Task: estimate the SevenNet-l3i5 (machine-learned potential) result for trigonal MnPtS2 (P-3m1, trigonal) (remark: not the ground state).
Answer: volume 17 Å³ per atom

Task: estimate the r2SCAN result for monoclinic InGaAlN3 (Cm, monoclinic).
Answer: volume 12 Å³ per atom

Task: estimate the LDA result for tetragonal In5AlN6 (P-4m2, tetragonal) (+2.25% isotropic strain within the (001) plane).
Answer: volume 15 Å³ per atom

Q: What does PBEsol give for InGe2TaO6 (P4/mmm)?
A: The volume is 13 Å³ per atom.

In the lab, Ni3S2 (R32) shows a volume of 13.60 Å³/atom (diffraction).
Q: What does TPSS give for heazlewoodite (Ni3S2)?
A: The volume is 13 Å³ per atom.

Experiment gives MnZn3 (Pm-3m) a volume of 14.38 Å³/atom (diffraction).
Q: What does LDA give for MnZn3 (P4/mmm)?
A: The volume is 13 Å³ per atom.

Q: What does PBEsol give for tetragonal In2Al5As7 (I-4m2, tetragonal) (-3% isotropic strain within the (110) plane)?
A: The volume is 24 Å³ per atom.

Task: estimate the MACE-MPA-0 (machine-learned potential) result for tetragonal Li4CaN2 (I41/amd, tetragonal).
Answer: volume 13 Å³ per atom

In the lab, BP (F-43m) at ambient pressure shows a volume of 11.68 Å³/atom (diffraction).
Q: What does PBEsol give for wurtzite BP (at p = 10 GPa)?
A: The volume is 11 Å³ per atom.

When PbZrS3 (Pnma) is measured, the volume is 23.63 Å³/atom (diffraction).
Task: estimate the LDA result for rhombohedral PbZrS3 (R3m, rhombohedral).
Answer: volume 23 Å³ per atom

Experimentally, Gd2O3 (Ia-3) has a volume of 15.80 Å³/atom (293 K, diffraction).
Q: What does PBEsol give for tetragonal Gd2O3 (P-4m2, tetragonal)?
A: The volume is 16 Å³ per atom.

Task: estimate the PBE result for orthorhombic YScO3 (Pnma, orthorhombic) (+1.5% isotropic strain within the (001) plane).
Answer: volume 13 Å³ per atom

Q: What does PBEsol give for monoclinic Si2GeO6 (C2, monoclinic) (-1% isotropic strain within the (001) plane)?
A: The volume is 13 Å³ per atom.

Q: What does r2SCAN give for orthorhombic LuNbO4 (Cmmm, orthorhombic)?
A: The volume is 13 Å³ per atom.

Task: estimate the rev-vdW-DF2 result for hexagonal WVMo2S8 (P-6m2, hexagonal).
Answer: volume 18 Å³ per atom

Q: What does rev-vdW-DF2 give for hexagonal BiNbTe4 (P-6m2, hexagonal)?
A: The volume is 31 Å³ per atom.

Task: estimate the SCAN result for tetragonal TiTaNbCo9 (P4mm, tetragonal).
Answer: volume 11 Å³ per atom

Q: What does PET-OMat-S (machine-learned potential) give for tetragonal Ba3Zr2O7 (I4/mmm, tetragonal)?
A: The volume is 16 Å³ per atom.

Experimentally, ZrO2 (P42/nmc) has a volume of 11.16 Å³/atom (diffraction).
Q: What does SevenNet-0 (machine-learned potential) give for tetragonal ZrO2 (P42/nmc, tetragonal)?
A: The volume is 12 Å³ per atom.

Q: What does PET-OMAD-S (machine-learned potential) give for InBGaAl2N5 (R3m)?
A: The volume is 11 Å³ per atom.

Q: What does PBE give for cubic PdNi3 (Fm-3m, cubic) (at p = 12 GPa)?
A: The volume is 12 Å³ per atom.

Task: estimate the PBEsol result for cubic Zn3Sb2 (Pn-3m, cubic).
Answer: volume 24 Å³ per atom

Q: What does PBEsol give for orthorhombic WGeSi2O8 (Pmmm, orthorhombic)?
A: The volume is 9 Å³ per atom.

Task: estimate the PBEsol result for monoclinic Hf2WTiO8 (Pm, monoclinic).
Answer: volume 12 Å³ per atom

Q: What does PBEsol give for HfZr2N3 (P-3m1) (-1.2% uniaxial strain along [11-20])?
A: The volume is 12 Å³ per atom.

Q: What does LDA give for monoclinic ordered Ge0.5Si0.5O2 (C2, monoclinic) (at p = 6 GPa)?
A: The volume is 12 Å³ per atom.

Q: What does PET-OMat-S (machine-learned potential) give for Al2TaNbN4O2 (P1) (-0.8% uniaxial strain along [100])?
A: The volume is 16 Å³ per atom.

Measurements on unstrained CuRhO2 (R-3m) find a volume of 11.71 Å³/atom (diffraction).
Q: What does PET-OMAD-S (machine-learned potential) give for delafossite CuRhO2 (R-3m, rhombohedral) (uniaxial [1-100] strain of -0.8%)?
A: The volume is 11 Å³ per atom.

Q: What does PET-MAD-S 1.6 (machine-learned potential) give for zinc-blende Si0.5Ge0.5?
A: The volume is 21 Å³ per atom.

Task: estimate the PBEsol result for In2PAs (P3m1).
Answer: volume 27 Å³ per atom

Experimentally, unstrained MoP (P-6m2) has a volume of 14.35 Å³/atom (diffraction).
Q: What does PBEsol give for WC-type MoP (-1.2% isotropic strain within the (0001) plane)?
A: The volume is 14 Å³ per atom.

Q: What does AM05 give for PtAg (P-6m2) (+1.5% uniaxial strain along [0001])?
A: The volume is 16 Å³ per atom.